LDA predicts that Pb₃S₂Se (No. 164) (remark: doubtful: it includes the strain energy of another functional's geometry) has a ΔHf of -0.6 eV per atom.
LDA predicts that Cd₆SeSTe₄ (No. 8) (remark: doubtful: it includes the strain energy of another functional's geometry) has a ΔHf of -0.4 eV per atom.
PBEsol gives In₈PN₃As₄ (No. 160) a ΔHf of 0.1 eV per atom.
LDA predicts that In2GaBAlSb5 (C2) (remark: doubtful: it includes the strain energy of another functional's geometry) has a ΔHf of 0.1 eV per atom.
SCAN predicts that Ti₈CN₃ (No. 21) (remark: doubtful: it includes the strain energy of another functional's geometry) has a ΔHf of -1.3 eV per atom.
PBEsol predicts that Sr2HfSnO6 (I4/m) has a ΔHf of -2.9 eV per atom.
revPBE+D3(BJ) predicts that rock-salt RbH (Fm-3m) has a ΔHf of -0.4 eV per atom. When RbH (Fm-3m) is measured, the formation enthalpy is -52.3 kJ/mol (powder, tabulated standard enthalpy of formation).
PBEsol predicts that PtRu₃O₈ (No. 65) has a ΔHf of -1.0 eV per atom.
LDA predicts that a sheet of MoReSe4 (Cm) (1 layer) (remark: doubtful: it includes the strain energy of another functional's geometry) has a ΔHf of -0.4 eV per atom.
SevenNet-0 (machine-learned potential) gives OsMnVZr (No. 216) a ΔHf of -0.2 eV per atom.
PBE predicts that YCuOTe (P3m1) has a ΔHf of -1.5 eV per atom.
PBEsol gives Zn₂MgAs₂P₄ (No. 111) (remark: doubtful: it includes the strain energy of another functional's geometry) a ΔHf of 0.1 eV per atom.
PBEsol gives HfRuB (P-62m) a ΔHf of -0.8 eV per atom.
PET-OMAD-S (machine-learned potential) gives GeSb₂Se₂Te₂ (No. 160) (remark: doubtful: it includes the strain energy of another functional's geometry) a ΔHf of 0.0 eV per atom.
PBE+D3(BJ) gives a nanosheet of CuSe (copper(II) selenide) (No. 129) (1 layer) a ΔHf of 0.1 eV per atom.
vdW-DF2 gives GeCr₂SiTe₆ (No. 146) (remark: doubtful: it includes the strain energy of another functional's geometry) a ΔHf of 0.0 eV per atom.
r2SCAN gives NiPtGe₂ (No. 31) a ΔHf of -0.4 eV per atom.
PBE gives Al2B4P5N (Cm) a ΔHf of -0.4 eV per atom.
MACE-MPA-0+D3(BJ) (machine-learned potential) gives a sheet of 2H-SnS2 (P-3m1) (1 layer) a ΔHf of -0.5 eV per atom.
PBE predicts that a sheet of CdMgCl4 has a ΔHf of -1.5 eV per atom.
PBEsol gives Ga₂InB₃N₃P₃ (No. 157) (remark: doubtful: it includes the strain energy of another functional's geometry) a ΔHf of -0.4 eV per atom.
LDA gives delta-GaSe (P63mc) (remark: doubtful: it includes the strain energy of another functional's geometry) a ΔHf of -0.5 eV per atom. Experimentally, GaSe (phase not stated) has a formation enthalpy of -35 kcal/mol, or -0.759 eV/atom (298 K, combustion calorimetry).
PBE predicts that M'-YTaO4 (P2/c) has a ΔHf of -3.3 eV per atom. Experiment gives it a formation enthalpy of -2067 kJ/mol, or -3.571 eV/atom (M' monoclinic, powder, 298 K, oxide melt solution calorimetry with literature oxide enthalpies).
PBEsol gives ordered Ga₀.₇₅Al₀.₂₅As (No. 6) a ΔHf of -0.3 eV per atom.
PBE predicts that NaBiF4 (R-3m) has a ΔHf of -2.5 eV per atom.
MACE-MPA-0 (machine-learned potential) predicts that NaNO₂ (sodium nitrite) (No. 44) has a ΔHf of -1.0 eV per atom. In the lab, NaNO2 (Imm2) shows a formation enthalpy of -359 kJ/mol (rhombic, 298 K).
r2SCAN predicts that Ta₂O₅ (tantalum pentoxide) (No. 8) has a ΔHf of -3.0 eV per atom. In the lab, Ta2O5 (phase not stated) shows a formation enthalpy of -486 kcal/mol, or -3.011 eV/atom (298 K).
PBE gives ordered Mg₃Sb₁.₅As₀.₅ (No. 8) a ΔHf of -0.4 eV per atom.
SevenNet-l3i5 (machine-learned potential) predicts that Zn₂Cd₂Mg₂S₅O (No. 8) has a ΔHf of -1.0 eV per atom.
PET-OMat-S+D3(BJ) (machine-learned potential) gives In₄Sb₂AsP (No. 111) a ΔHf of -0.1 eV per atom.
r2SCAN gives 2H-barium manganite (No. 194) a ΔHf of -2.6 eV per atom.
PBE predicts that GaSbSeTe₂ (No. 44) (remark: doubtful: it includes the strain energy of another functional's geometry) has a ΔHf of -0.1 eV per atom.